DFT results

Formula, Space group, Method, Remark, Result, expt.
Sr3MoO6, P21/c, HSE06, -, calculated min. direct gap 3.90 eV, -
KSiN2H, "Cmce, No. 64", HSE06, -, calculated min. direct gap 4.19 eV, -
Rb3HgF5, "C2/c, No. 15", HSE06, -, calculated min. direct gap 3.90 eV, -
LiRuP3, "P6_3/mmc, No. 194", HSE06, -, calculated min. direct gap 0.85 eV, -
SmBO3, P-1, HSE06, 4f levels left out, calculated min. direct gap 7.08 eV, -
Y3PS3, "Pm-3m, No. 221", HSE06, -, calculated min. direct gap 1.13 eV, -
MnSe, "P-43m, No. 215", HSE06, -, calculated min. direct gap 2.73 eV, MnSe (F-43m): band gap = 3.4 eV (film)
LiLu2NbO6, Pmn21, HSE06, -, calculated min. direct gap 5.15 eV, -
AgBeSiP5, "I-4, No. 82", HSEsol, -, calculated min. direct gap 0.72 eV; ρ 3.58 g/cm^3, -
PbSnS2, "Pmn2_1, No. 31", HSE06, -, calculated min. direct gap 0.24 eV, -
Zn2TaN3, "Cmc2_1, No. 36", r2SCAN, -, calculated min. direct gap 2.72 eV, -
K2CoO3, Cmcm, HSE06, -, calculated min. direct gap 3.13 eV; ρ 2.81 g/cm^3, -
Rb3RhO4, "I4/mmm, No. 139", r2SCAN, -, calculated min. direct gap 0.39 eV, -
BeCO3, "P3_121, No. 152", HSE06, -, calculated min. direct gap 8.25 eV; ρ 2.62 g/cm^3; energy relative to competing phases 49 meV per atom, -
CdS2O7, "P2_1, No. 4", r2SCANh, -, calculated min. direct gap 6.14 eV; ρ 3.17 g/cm^3; energy relative to competing phases 6 meV per atom, -
pre-perovskite PbTiO3, I4/m, HSE06, -, calculated min. direct gap 3.45 eV, -
Ba2PN3, "Cmcm, No. 63", r2SCAN, -, calculated min. direct gap 1.96 eV, -
SrCaSi, "Pnma, No. 62", LAK, -, calculated min. direct gap 0.89 eV, -
Cs2Ce(PO4)2, "P-3m1, No. 164", r2SCAN, -, calculated min. direct gap 1.75 eV, -
RbSnI3, "Pnma, No. 62", HSE06, -, calculated min. direct gap 1.36 eV; calculated energy gap including spin-orbit interaction 1.08 eV, -
CsTiF4, "P4/mmm, No. 123", r2SCAN+U, -, calculated min. direct gap 2.13 eV, -
KAg3ZrTe4, "P-43m, No. 215", HSE06, -, calculated min. direct gap 2.85 eV, -
LaBO2F2, C2, HSE06, -, calculated min. direct gap 7.23 eV, -
NaMnFeO3, "C222, No. 21", r2SCAN+U, -, calculated min. direct gap 1.81 eV, -